[DFT-HSE06] CaBi2O6 (P-31m, #162), -0.5% biaxial strain in the (10-10) plane: theoretical band gap = 2.77 eV
[DFT-HSE06] V8CrW (C2/m, #12) (remark: doubtful: it relaxed to a cell whose proportions differ from the given one's by over 8%): formation energy per atom = 0.06 eV/atom
[HSE12s] HgCd5Se3Te3 (Pm): theoretical minimum vertical band gap = 0.852 eV
[DFT-r2SCAN] TaNb3As2P2 (Cm, #8), +2.25% biaxial strain in the (001) plane: total energy per atom referenced to zero strain = 15.18 meV/atom, mean in-plane stress (negative in compression) = 6.514 GPa
[optB86b-vdW] CdSnS (P21/m, #11): theoretical band gap = 0.00 eV
[PET-MAD-S 1.6 (machine-learned potential)] monoclinic W18O49: mean atomic volume = 13.1 Å³/atom; vs measured: volume = 13.13 Å³/atom (diffraction)
[MACE-MPA-0 (machine-learned potential)] Ga3SbN2As2 (Pm, #6): frequency of the lowest Γ-point optical mode (negative values denote imaginary frequencies) = 40.56 cm⁻¹
[DFT-r2SCAN] Cr2PtCu (P4/mmm): DOS near E_F (about ±0.4 eV) = 0.914 states/eV per atom, maximum local spin moment = 3.198 μB
[PET-MAD-S 1.6 (machine-learned potential)] La2Rh2PdSn3 (Amm2, #38): B_0 = 83 GPa
[PBEsol+DMFT] LiY2RuO6 (C2/m), at 10 GPa: maximum long-time d-shell magnetic moment in the paramagnetic phase = 2.271 μB, largest equal-time local magnetic moment of any d shell = 2.598 μB
[DFT-r2SCAN] BaSi2 (P4332), at 1.5 GPa: theoretical minimum vertical band gap = 0.168 eV; vs measured: BaSi2 (Pnma): smallest direct gap = 1.39 eV (film, 500 nm, 295 K, direct absorption edge from photocurrent spectrum)
[SevenNet-l3i5 (machine-learned potential)] Cu4SnSb (P4mm, #99): formation energy per atom = 0.00 eV/atom
[RPA@PBEsol] PtCu2 (P-3m1, #164) (remark: doubtful: it includes the strain energy of another functional's geometry): formation energy per atom = -0.08 eV/atom
[MACE-MPA-0 (machine-learned potential)] HfTaV2O6 (R3, #146) (remark: not the ground state): mean atomic volume = 11.9 Å³/atom
[DFT-r2SCAN] La4RhAg2In (R-3m, #166): formation energy per atom = -0.52 eV/atom
[DFT-PBEsol] Mn2Fe3Co3 (R-3m) (remark: doubtful): mean atomic volume = 10.2 Å³/atom
[rVV10] MoNb2WSe8 (Pmm2) (remark: without LO-TO splitting): top zone-centre optical mode = 300 cm⁻¹
[DFT-PBEsol] CaFeSb2 (P4/nmm), at 1 GPa: cell parameter a = 4.252 Å, unit cell dimension c = 9.845 Å, mass per unit volume = 6.334 g/cm3, average nearest-neighbor distance = 2.812 Å, shortest bond length from Ca to its first coordination sphere = 3.197 Å, longest Ca bond length in the first coordination shell = 3.263 Å
[DFT (LDA)] Ti2Rh (I4/mmm), at 10 GPa: mean atomic volume = 13.8 Å³/atom
[PET-OMat-S (machine-learned potential)] Fe10CoPt (P-1, #2): B_0 = 157 GPa
[PET-OMAD-S (machine-learned potential)] Pb3CdSe4 (I4/mmm, #139), at 4 GPa: mean atomic volume = 25.2 Å³/atom
[r2SCAN+D3(BJ)] C5H3BrN2Te2 (P1, #1), at 4 GPa: harmonic mean of the directional hole effective masses = 0.406 m0
[PET-MAD-S 1.6 (machine-learned potential)] Hf4MoGe3 (I4/mcm): mean atomic volume = 17.8 Å³/atom
[DFT-PBEsol] Ca3Sc3Si2TaO14 (P321, #150) (remark: doubtful): m_e* = 5.05 m0